Calculated properties

Experimentally, unstrained SnS2 (hexagonal, P-3m1) has a band gap of 2.3 eV. r2SCAN+D3(BJ) gives 2H-tin disulfide [P-3m1] (under +2.4% shear between [0001] and [11-20]) a calculated band gap of 1.7 eV. r2SCAN50 predicts that Cd8S6SeTe [R3m] (uniaxial [0001] strain of -1%) has a calculated band gap of 2.9 eV. optB88-vdW gives TiWS2Te2 [P3m1] a density of states within about 0.2 eV of the Fermi level of 0.411 states/eV per atom. DFT-r2SCAN gives MgZr2Rh [P4mm] (+1.5% uniaxial strain along [110], other dimensions held) a density of states within about 0.2 eV of the Fermi level of 0.470 states/eV per atom, a mean Fermi velocity of 4.196 10⁵ m/s, an energy relative to the unstrained cell of 2.277 meV/atom and a uniaxial stress, positive in tension of 2.487 GPa. DFT-r2SCAN predicts that YRhC2 [Amm2] (uniaxial [010] strain of +1%) has a longest distance from Rh to its first shell of neighbours of 2.132 Å and a mean transverse strain of -0.386 %. PET-OMat-S (machine-learned potential) gives HfS (hafnium monosulfide) [P6_3/mmc] a formation energy of -1.4 eV per atom. DFT-r2SCAN gives SnGe12Si3 [P3m1] a lattice constant a of 4.008 Å, a lattice constant c of 26.38 Å, a density of 4.862 g/cm³ and a mean distance to the nearest neighbour of 2.440 Å. DFT (LDA) predicts that MgWPt2 [P4/mmm] (remark: doubtful) has a mean Fermi velocity of 5.469 10⁵ m/s. DFT-PBEsol gives NaFeO6I [P312] a bulk modulus of 61 GPa. PET-OMAD-S+D3(BJ) (machine-learned potential) gives H2GaCl5 [P1] a formation energy of -0.9 eV per atom. PBEsol+D4 predicts that Na2ZnSiSe4 [I-42m] has a bulk modulus of 35 GPa. Measurements on Cd0.25Zn0.75S (alloy, P63mc) find a band gap of 3.2 eV (film, optical absorption). DFT-HSE06 gives CdZn3S4 [P-4m2] (on the lattice of CdZn3Se4) a calculated smallest direct gap of 2.340 eV.